Calculated properties

In the lab, unstrained GaP (F-43m) shows a volume of 20.24 Å³/atom (diffraction). At the GFN1-xTB (tight binding) level, wurtzite GaP (under biaxial strain of +0.5% in the (11-20) plane) shows an atomic volume of 22.7 Å³/atom.
According to PET-OMat-S+D3(BJ) (machine-learned potential), hexagonal LiCdSb in No. 186 has an atomic volume of 23.3 Å³/atom.
At the PET-OMat-S (machine-learned potential) level, tetragonal ZrNbTi<sub>2</sub>Ge<sub>2</sub> in No. 107 shows a max. Γ phonon freq. (computed cell) of 330.3 cm⁻¹ and a NbTiGe–ZrTiGe mixing energy (I4/mmm endmembers as reference) of -3.229 meV per atom.
According to DFT (LDA), Pb2MgSnTe4 in R3m (+1% biaxial strain in the (11-20) plane) has a calculated E<sub>g</sub> (direct) of 0.516 eV.